rhombohedral Cd$_{2}$NF in R$\bar{3}$m, #166
functional: RPBE
mean atomic volume: 16 Å³/atom

CdCl2 in P-4m2
functional: PET-MAD-S 1.6+D3(BJ) (machine-learned potential)
mean atomic volume: 28 Å³/atom
expt.: CdCl2 (R-3m): volume 24.94 Å³/atom (diffraction)

monoclinic WNi$_{2}$RuSi$_{4}$ in Pm, #6, at 6 GPa
functional: MACE-MPA-0 (machine-learned potential)
mean atomic volume: 13 Å³/atom

fcc Ag
functional: BLYP
mean atomic volume: 19 Å³/atom
expt.: volume 17.05 Å³/atom (293 K, diffraction)

monoclinic CrF$_{2}$ in P2$_{1}$/c, #14, +1.2% biaxial strain in the (100) plane
functional: PBE+D3(BJ)
mean atomic volume: 13 Å³/atom
expt.: unstrained CrF2 (P21/c): volume 12.96 Å³/atom (diffraction)

monoclinic ZrPtS$_{4}$ in P2/m, #10, -1.5% uniaxial strain along [010]
functional: PBE+D3(BJ)
mean atomic volume: 20 Å³/atom

cubic BaZrO3 in Pm-3m, -1% uniaxial strain along [111]
functional: rigid-ion Morse (force field)
mean atomic volume: 15 Å³/atom
expt.: unstrained BaZrO3 (Pm-3m): volume 14.73 Å³/atom (diffraction)

tetragonal GeSi$_{5}$N$_{8}$ in I$\bar{4}$, #82
functional: GFN1-xTB (tight binding)
mean atomic volume: 11 Å³/atom

monoclinic Ge$_{3}$Si$_{5}$ in Cm, #8, -1.5% biaxial strain in the (100) plane
functional: PET-OMat-S (machine-learned potential)
mean atomic volume: 22 Å³/atom

orthorhombic Mg$_{7}$PbSe$_{6}$Te$_{2}$ in Amm2, #38, -2.4% uniaxial strain along [001]
functional: GGA-PBEsol
mean atomic volume: 29 Å³/atom

tetragonal HfNbCN in P4/mmm, #123
functional: PET-OMAD-S (machine-learned potential)
mean atomic volume: 11 Å³/atom

monoclinic Sn$_{4}$S$_{2}$SeTe in Pm, #6, -1.5% biaxial strain in the (001) plane
functional: DFT-LDA
mean atomic volume: 25 Å³/atom

trigonal BVC$_{2}$ in P3m1, #156
functional: GGA-PBE
mean atomic volume: 9 Å³/atom

tetragonal CaCdO$_{2}$ in P4/mmm, #123
functional: PW91
mean atomic volume: 15 Å³/atom

tetragonal Lu$_{2}$FeGa$_{8}$ in P4/mmm, #123
functional: r²SCAN
mean atomic volume: 17 Å³/atom

rhombohedral NaLiTa$_{2}$O$_{6}$ in R3, #146, -1.5% uniaxial strain along [11-20]
functional: PET-OMAD-S (machine-learned potential)
mean atomic volume: 11 Å³/atom